Benchmark for t-Te

Shear modulus
- calculated, PET-OMat-S+D3(BJ) (machine-learned potential): 13.47 GPa
- calculated, DFT-PBEsol: 23.54 GPa
- calculated, DFT-PBE: 15.55 GPa
- calculated, DFT (LDA): 24.59 GPa
- calculated, PET-OMat-S (machine-learned potential): 11.68 GPa
- calculated, PET-MAD-S 1.6 (machine-learned potential): 8.21 GPa
- calculated, revPBE+D3(BJ): 28.02 GPa
- calculated, PBE+D3: 20.73 GPa
- calculated, AM05: 20.53 GPa
- calculated, DFT-r2SCAN: 11.45 GPa
- calculated, PBE+D3(BJ): 23.95 GPa
- expt.: 16 GPa (trigonal)
- expt.: 15.7 GPa (A8)

Cohesive energy
- calculated, DFT-PBE: 2.42 eV/atom
- expt.: 196.73 kJ/mol, or 2.039 eV per atom (enthalpy of atomization at 298 K)
- expt.: 46 kcal/mol, or 1.99 eV per atom (heat of sublimation)

Young's modulus
- calculated, AM05: 50.32 GPa
- calculated, DFT (LDA): 61.08 GPa
- calculated, DFT-PBEsol: 58.15 GPa
- calculated, PBE+D3: 50.82 GPa
- calculated, DFT-r2SCAN: 27.84 GPa
- calculated, PET-MAD-S 1.6 (machine-learned potential): 21.35 GPa
- calculated, PET-OMat-S (machine-learned potential): 30.17 GPa
- calculated, PBE+D3(BJ): 58.91 GPa
- calculated, revPBE+D3(BJ): 68.37 GPa
- calculated, PET-OMat-S+D3(BJ) (machine-learned potential): 35.74 GPa
- calculated, DFT-PBE: 37.01 GPa
- expt.: 41 GPa
- expt.: 41.2 GPa (291 K)

Poisson's ratio
- calculated, DFT (LDA): 0.242
- calculated, PET-OMat-S+D3(BJ) (machine-learned potential): 0.327
- calculated, PET-OMat-S (machine-learned potential): 0.291
- calculated, DFT-PBEsol: 0.234
- calculated, PET-MAD-S 1.6 (machine-learned potential): 0.3
- calculated, revPBE+D3(BJ): 0.22
- calculated, AM05: 0.225
- calculated, PBE+D3(BJ): 0.23
- calculated, DFT-PBE: 0.213
- calculated, DFT-r2SCAN: 0.216
- calculated, PBE+D3: 0.221
- expt.: 0.33 (hexagonal)

C12
- calculated, PET-OMat-S+D3(BJ) (machine-learned potential): 20.41 GPa
- calculated, PET-OMat-S (machine-learned potential): 14.81 GPa
- calculated, PBE+D3: 11.65 GPa
- calculated, AM05: 11.46 GPa
- calculated, revPBE+D3(BJ): 12.45 GPa
- calculated, DFT (LDA): 15.14 GPa
- calculated, DFT-PBE: 6.94 GPa
- calculated, DFT-PBEsol: 13.11 GPa
- calculated, DFT-r2SCAN: 5.4 GPa
- calculated, PET-MAD-S 1.6 (machine-learned potential): 9.06 GPa
- calculated, PBE+D3(BJ): 12.67 GPa
- expt.: 8.6 GPa (trigonal, single crystal, constant electric field)
- expt.: 9 GPa (single crystal, 293 K, ultrasonic)

Debye temperature
- calculated, AM05: 184.1 K
- calculated, DFT (LDA): 202.6 K
- calculated, DFT-PBEsol: 196 K
- calculated, PBE+D3(BJ): 199.8 K
- calculated, DFT-r2SCAN: 139.1 K
- calculated, PET-OMat-S+D3(BJ) (machine-learned potential): 150.5 K
- calculated, DFT-PBE: 160.7 K
- calculated, PET-MAD-S 1.6 (machine-learned potential): 119.2 K
- calculated, PBE+D3: 193.6 K
- calculated, revPBE+D3(BJ): 213 K
- calculated, PET-OMat-S (machine-learned potential): 141.2 K
- expt.: 153 K (trigonal)
- expt.: 152 K (calorimetric, handbook value)
- expt.: 153.15 K